DFT results

Formula & Space group & System & Theory & Remark & Result & experiment \\
\hline
monoclinic Ca$_4$P$_2$ClBr & P2/m, no. 10 & on the lattice of Sr4P2ClBr & GAM & without LO-TO splitting & maximum zone-center phonon frequency (no LO-TO splitting) 253 cm^-1 & - \\
rhombohedral Sn$_2$Cd$_2$SeTe$_3$ & R3m, no. 160 & on the lattice of Sn2Ge2SeTe3 & r²SCAN+rVV10 & - & mean nearest-neighbor separation 3.003 angstrom; ⟨d⟩ from the Cd site to its 6 NNs 2.998 angstrom & - \\
rhombohedral In$_4$GaAsSb$_4$ & R3m, no. 160 & - & PBEsol & without LO-TO splitting & maximum zone-center phonon frequency (no LO-TO splitting) 205 cm^-1 & - \\
marcasite-type RuSb$_2$ & - & - & r2SCAN & - & theoretical density 8.869 g/cm³; mean nearest-neighbor separation 2.645 angstrom; unit-cell edge length a 5.979 angstrom; cell parameter along the b axis 6.714 angstrom; c 3.214 angstrom; ⟨d⟩ from the Ru site to its 6 NNs 2.656 angstrom & density 9.063 g/cm³ (loellingite, 298 K), a = 5.951, b = 6.674, c = 3.179 Å (diffraction, on the paper's own axes) \\
hexagonal KBaSb & P6$_3$/mmc, no. 194 & - & r2SCAN & without LO-TO splitting & maximum zone-center phonon frequency (no LO-TO splitting) 131 cm^-1 & - \\
rhombohedral InGa$_3$As$_2$Sb$_2$ & R3m, no. 160 & +3% biaxial strain in the (11-20) plane, other dimensions held & PBEsol & without LO-TO splitting & maximum zone-center phonon frequency (no LO-TO splitting) 230 cm^-1 & - \\
triclinic CaIn$_2$PbI$_3$Br$_3$ & P1, no. 1 & - & PET-OMat-S (machine-learned potential) & - & ΔE$_f$ -1.1 eV/atom & - \\
wurtzite-stannite ZnAg$_2$SiS$_4$ & - & - & r²SCAN+D3(BJ) & - & lowest ω$_{opt}$(Γ) (< 0 if imaginary) 33.87 cm^-1; average electronic part of the relative permittivity 5.860; static refractive index n(0) averaged over directions 2.421 & - \\
IrPt4 & I4/m & - & LDA & - & ΔE$_f$ 0.0 eV/atom & - \\
tetragonal YRhNiB$_2$C & I$\bar{4}$m2, no. 119 & - & HSE12s & - & theoretical band gap 0.0 eV & - \\
rhombohedral CsYSe$_2$ & R3m, no. 160 & - & SCAN & - & theoretical band gap 2.4 eV & - \\
B8 AlAs & - & -1% uniaxial strain along [0001] & SCAN & - & density of states within about 0.2 eV of the Fermi energy 0.137 states/eV per atom; ΔE vs. the undeformed cell 0.559 meV per atom; longitudinal stress in uniaxial tension (+) or compression (−) -1.589 GPa & - \\
CoAsS4 & C2/m & - & r²SCAN+rVV10 & - & hole effective mass (harmonic mean over directions) 0.884 m_e & - \\
tetragonal LiAlO$_2$ & I$\bar{4}$2d, no. 122 & - & CAM-B3LYP & - & theoretical smallest direct gap 10.50 eV & - \\
rhombohedral Ti$_3$Mo$_2$ & R$\bar{3}$m, no. 166 & +2% biaxial strain in the (0001) plane, other dimensions held & r2SCAN & - & lowest ω$_{opt}$(Γ) (< 0 if imaginary) 144.7 cm^-1 & - \\
L12 MnNi3 & Pm-3m & +2% uniaxial strain along [001], other dimensions held & r²SCAN+rVV10 & - & density of states within about 0.2 eV of the Fermi energy 0.495 states/eV per atom; mean magnitude of the group velocity on the Fermi surface 4.624 10⁵ m/s; DOS spin polarization near E$_F$ -29.57 %; highest spin magnetic moment among all atomic sites 3.630 μ_B; ΔE vs. the undeformed cell 3.549 meV per atom; longitudinal stress in uniaxial tension (+) or compression (−) 5.410 GPa & unstrained MnNi3 (Pm-3m): ordered moment 3.18 μB (powder, for Mn, ordered, W = 0.905, neutron diffraction) \\